Computed values

CoN2Ti4Zn (space group Amm2, orthorhombic), (010) plane strained biaxially by -1.2% | DFT-PBEsol | mean atomic volume: 11.5 Å^3/atom
Mg5S2Se3TeZn (space group P1, triclinic) | DFT (r2SCAN) | hole effective mass (harmonic mean over directions): 0.700 mₑ | ω_max(Γ) of the simulation cell: 325.6 1/cm | energy of mixing ΔE_mix (reference states: Mg5ZnS3Se3 and Mg5ZnTe3Se3, both in space group R3): 1.822 meV per atom
ordered CuIn0.5Ga0.5S2 (space group I-4, tetragonal), in the Cu2InGaSe4 lattice | DFT-PBEsol | wavenumber of the lowest-lying optical phonon at the Brillouin zone centre (negative if imaginary): 73.82 1/cm | average ε∞: 6.149 | polarization-averaged long-wavelength refractive index: 2.480
hexagonal BN, under an applied pressure of 8 GPa | DFT (LDA) | mean atomic volume: 7.5 Å^3/atom; vs measured: BN (P63/mmc) at ambient pressure: volume 9.04 Å³/atom (diffraction)